MgAl2GeO6 (R3) by B3PW91 -> calculated band gap 6.70 eV
InGaAl2Sb4 (P-4m2) by r²SCAN -> calculated band gap 0.80 eV
ZnGeP2 (I-42d), on the lattice of ZnGeAs2 by PBE0 -> calculated band gap 2.05 eV [measured: unstrained ZnGeP2 (I-42d): band gap = 2.0 eV (single crystal, absorption edge and electroreflectance)]
NaYSeTe (R3m), on the lattice of NaBiSeTe by revPBE0 -> calculated band gap 2.95 eV
Ba3Ti2O6 (I4/mmm) by HSE06 -> calculated band gap 0.00 eV
In4GaAl3Sb8 (I-4m2) by PBEsol (remark: doubtful: the gap is so narrow that the bands may be crossed or inverted) -> calculated band gap 0.11 eV
zinc-blende ZnSe (F-43m), -2% biaxial strain in the (110) plane by HSE06 -> calculated band gap 2.43 eV [measured: unstrained ZnSe (zincblende, F-43m): band gap = 2.82 eV (direct)]
Ga4Al3PAs6 (R3m) by optB86b-vdW -> calculated band gap 0.88 eV
SbS2 (C2/m) by HSE06+D3(BJ) -> calculated band gap 1.81 eV
RbLiTe (P4/nmm) by r2SCAN+D3(BJ) -> calculated band gap 2.86 eV
CsCo2P2 (I4/mmm), +1.6% uniaxial strain along [001], other dimensions held by PBEsol+DMFT -> calculated band gap 0.00 eV
Cd3Hg3S2Se4 (P1) by HSE06 -> calculated band gap 0.80 eV
MgLuAlO4 (Imma) by HSE06 -> calculated band gap 5.01 eV
Nb2CuSn (P4/mmm) by HSE06 -> calculated band gap 0.00 eV
K4ZnSb2 (R-3m) by HSE06 -> calculated band gap 1.45 eV
NaZr2PTe2 (R-3m), on the lattice of NaZr2AsTe2 by BEEF-vdW -> calculated band gap 0.00 eV
HfSi5C6 (R3), +3% biaxial strain in the (0001) plane, other dimensions held by HSE06 -> calculated band gap 2.22 eV
CaLa2TiO6 (R-3) by LDA -> calculated band gap 3.17 eV
Ti3NbSi2 (Cmmm) by MS1 -> calculated band gap 0.00 eV
Ca2GaNbO6 (I4/m) by DD-RSH-CAM+SOC -> calculated band gap 6.61 eV
CdBe3S3Se (Pmm2) by HSE06 -> calculated band gap 3.53 eV
YMn2Sn2 (Fmmm) by AM05 -> calculated band gap 0.00 eV
Cu2CdGeSSe3 (Cm), at 2 GPa by r2SCAN0 -> calculated band gap 2.14 eV
CaMg3C6 (Pm) by vdW-DF-cx -> calculated band gap 1.24 eV
TiPdZn2 (Imm2) by WC -> calculated band gap 0.00 eV
LaCr2Si2C (P4/mmm), -1% uniaxial strain along [001] by rMS-RPBEl -> calculated band gap 0.00 eV
Mg4CdZnO6 (P2/m) by r²SCAN -> calculated band gap 3.19 eV
PdAg4Sn (C2/m) by LDA -> calculated band gap 0.00 eV
Zr3S2Se4 (R3), at 1.5 GPa by HSE06+D3 -> calculated band gap 1.04 eV
BeZnSe2 (Pna21) by B3LYP -> calculated band gap 4.05 eV
AlNb2Mo3 (Cmmm) by LDA -> calculated band gap 0.00 eV
2H-chromium disulfide (P63/mmc) by r2SCANh -> calculated band gap 0.97 eV